DFT results

With HISS, we obtain for CsClF6 [R-3m] (-2% uniaxial strain along [11-20]) a computed electronic band gap of 5.18 eV.

Calculations on Sc3Ni2Zn [P4/mmm] (-1.2% biaxial strain in the (100) plane) with DFT (PBEsol) yield a computed electronic band gap of 0.00 eV.

Calculations on AlB2-type ZrB2 [P6/mmm] with PBEsol+SOC yield a computed electronic band gap of 0.00 eV.

With hybrid DFT (HSE06), we obtain for RbHS [P2_1/m] (-1.5% biaxial strain parallel to (010)) a computed electronic band gap of 4.29 eV.

With rVV10, we obtain for SrZnAsI [R-3m] (lattice parameters set to CaZnAsI values) a computed electronic band gap of 0.34 eV.

With DFT-LDA, we obtain for Cd2STe [I-42d] a computed electronic band gap of 0.77 eV.

Calculations on CdPbF6 [R-3] with r²SCAN+SOC yield a computed electronic band gap of 3.08 eV.

Calculations on Cu2CdGeS4 [I-42m] with DFT-LDA yield a computed electronic band gap of 0.42 eV. Measurements on Cu2CdGeS4 (orthorhombic, Pmn21) find a band gap of 2.05 eV.

With hybrid DFT (HSE06), we obtain for Mg2Sc2Cu3Zn [P-4m2] (lattice parameters set to Mg2Sc2Au3Zn values) a computed electronic band gap of 0.00 eV.

Calculations on Ta6CN5 [Amm2] with DFT (r2SCAN) yield a computed electronic band gap of 0.00 eV.

With QSGW, we obtain for KBeSb [P-6m2] a computed electronic band gap of 1.76 eV.

With DFT (r2SCAN), we obtain for rhombohedral alite (Ca3SiO5) ([0001] axis strained uniaxially by -0.5%) a computed electronic band gap of 3.80 eV.

Calculations on Al3GaO6 [Pc] ([010] axis strained uniaxially by -1%) with HISS yield a computed electronic band gap of 7.61 eV. In experiments on Al3GaO6 (alloy, R-3c), the band gap is 7.88 eV (film, XPS energy-loss onset).

Calculations on Pd7Li [Fm-3m] with TM yield a computed electronic band gap of 0.00 eV.

Calculations on V2TaSn [Cmcm] with HISS yield a computed electronic band gap of 0.00 eV.

With B1WC, we obtain for RbK2ScBr6 [R3] a computed electronic band gap of 4.91 eV.

Calculations on Hg4SnGe3S4 [P3m1] with HSE12s yield a computed electronic band gap of 0.00 eV.

With DFT (PBEsol), we obtain for Ba8P4SO [C2/m] a computed electronic band gap of 1.03 eV.

With HISS+SOC, we obtain for delafossite RhPdO2 a computed electronic band gap of 0.00 eV. As measured, it has a band gap of 0 eV (metallic, no gap).

With SCAN+rVV10, we obtain for 2H-SiC [P6_3mc] ([1-100] axis strained uniaxially by +1.2%) a computed electronic band gap of 2.62 eV. When unstrained SiC (2H, P63mc) is measured, the band gap is 3.3 eV (indirect).

Calculations on NbMo5 [Cmmm] with WC yield a computed electronic band gap of 0.00 eV.

With DFT (r2SCAN), we obtain for Pb3Zr2TiO9 [P3m1] a computed electronic band gap of 3.22 eV.

Calculations on tetragonal SrSnO3 with hybrid DFT (HSE06) yield a computed electronic band gap of 3.54 eV. Experiment gives SrSnO3 (Pnma) an optical gap of 3.88 eV (298 K, direct allowed transition, undoped, UV-visible absorption).

With PBEsol+SOC, we obtain for CaLaAuGa [F-43m] a computed electronic band gap of 0.00 eV.

Calculations on Mg5Y3 [I4/mmm] (lattice parameters set to Mg5Sc3 values) with HISS yield a computed electronic band gap of 0.00 eV.

With BEEF-vdW, we obtain for Ir5GaAl4 [P4/mmm] a computed electronic band gap of 0.00 eV.

With hybrid DFT (HSE06), we obtain for YAgCuIn [F-43m] (lattice parameters set to ScAgCuIn values) a computed electronic band gap of 0.00 eV.

With DFT (r2SCAN), we obtain for Cs2O8IBr [I-4m2] (remark: doubtful: two programs disagree under PBEsol) a computed electronic band gap of 3.33 eV.

With hybrid DFT (HSE06), we obtain for Co3NiSi8 [Pm-3m] (+1.5% biaxial strain parallel to (110)) a computed electronic band gap of 0.00 eV.

With GW (G₀W₀@PBEsol), we obtain for MgCN2 [P63/mmc] (+4.5% shear strain between [1-100] and [0001]) a computed electronic band gap of 6.13 eV.

Calculations on SrBa [Pm-3m] with r²SCAN+D3(BJ)+SOC yield a computed electronic band gap of 0.00 eV.

Calculations on CdPSeS2 [C2/m] with rVV10 yield a computed electronic band gap of 1.22 eV.